Simulation summary

Experimentally, RuAl (Pm-3m) has a volume of 13.39 Å³/atom (diffraction). Calculations on B2 RuAl (Pm-3m) with r2SCAN yield a volume of 13.3 Å³ per atom.
Calculations on LuTlSe2 (lutetium thallium selenide) (R-3m) with rev-vdW-DF2 yield a volume of 27.7 Å³ per atom.
Experiment gives Ir (Fm-3m) a volume of 14.15 Å³/atom (diffraction). With optB88-vdW, we obtain for fcc Ir (Fm-3m) a volume of 14.6 Å³ per atom.
Calculations on LaBi2O4Cl (P4/mmm) with rVV10 yield a volume of 18.3 Å³ per atom.
In the lab, BaHgO2 (P6322) shows a volume of 20.59 Å³/atom (diffraction). With PET-MAD-S 1.6+D3(BJ) (machine-learned potential), we obtain for BaHgO2 (barium mercury oxide) (R-3m) a volume of 23.5 Å³ per atom.
Experiment gives BaTe (Fm-3m) at ambient pressure a volume of 42.62 Å³/atom (diffraction). With PBE+D4, we obtain for rock-salt BaTe (Fm-3m) (at 3 GPa) a volume of 39.5 Å³ per atom.
Measurements on CaTe (Fm-3m) find a volume of 31.93 Å³/atom (diffraction). With LDA, we obtain for rock salt CaTe (Fm-3m) a volume of 30.1 Å³ per atom.
Calculations on GePbC2 (P-4m2) with PBEsol yield a volume of 14.7 Å³ per atom.
Calculations on zinc blende AlP with PBEsol+D3 yield a volume of 20.2 Å³ per atom.
Calculations on intermetallic TiTaAl2 (Pmmm) with r2SCAN yield a volume of 16.3 Å³ per atom.
With PBEsol, we obtain for intermetallic MoW2 (I4/mmm) a volume of 15.6 Å³ per atom.
Calculations on LaRh2Ge2 (I4/mmm) with PBEsol yield a volume of 18.2 Å³ per atom.
As measured, NbN (P63/mmc) has a volume of 10.55 Å³/atom (diffraction). With PET-OMAD-S (machine-learned potential), we obtain for delta′-NbN (P63/mmc) a volume of 10.4 Å³ per atom.
Calculations on β-LiAl (Fd-3m) (+1.5% uniaxial strain along [111]) with PBE+D4 yield a volume of 15.7 Å³ per atom.
Experiment gives unstrained TiB2 (P6/mmm) a volume of 8.55 Å³/atom (diffraction). Calculations on AlB2-type TiB2 (P6/mmm) (-4.5% biaxial strain parallel to (0001)) with WC yield a volume of 7.9 Å³ per atom.
In the lab, unstrained SrC2 (I4/mmm) shows a volume of 19.09 Å³/atom (diffraction). With CHGNet 0.3.0 (machine-learned potential), we obtain for tetragonal SrC2 (I4/mmm) (+1% [110] uniaxial strain) a volume of 19.4 Å³ per atom.
In experiments on CaBr2 (Pnnm), the volume is 32.74 Å³/atom (diffraction). With revTPSS, we obtain for CaBr2 (calcium bromide) (Fm-3m) a volume of 30.4 Å³ per atom.
In experiments on unstrained SnO2 (P42/mnm), the volume is 11.92 Å³/atom (diffraction). Calculations on rutile SnO2 (-3% biaxial strain parallel to (001)) with CHGNet 0.3.0 (machine-learned potential) yield a volume of 12.2 Å³ per atom.
Measurements on LuMg (Pm-3m) find a volume of 25.33 Å³/atom (diffraction). With PBEsol, we obtain for B2 LuMg (Pm-3m) a volume of 24.9 Å³ per atom.
In experiments on unstrained Hf2Au (I4/mmm), the volume is 20.19 Å³/atom (diffraction). Calculations on intermetallic Hf2Au (I4/mmm) (+2.4% biaxial strain parallel to (001)) with PET-OMAD-S (machine-learned potential) yield a volume of 20.0 Å³ per atom.
Calculations on C15 CaPd2 (Fd-3m) with LDA yield a volume of 17.7 Å³ per atom.
When Tc (P63/mmc) is measured, the volume is 14.30 Å³/atom (diffraction). Calculations on hcp Tc with PBE yield a volume of 14.4 Å³ per atom.
With PBEsol, we obtain for TiNbN2 (P-6m2) a volume of 10.1 Å³ per atom.
Experiment gives unstrained B (R-3m) a volume of 7.32 Å³/atom (diffraction). With PBEsol, we obtain for alpha-B (R-3m) (-1.6% biaxial strain parallel to (10-10)) a volume of 7.0 Å³ per atom.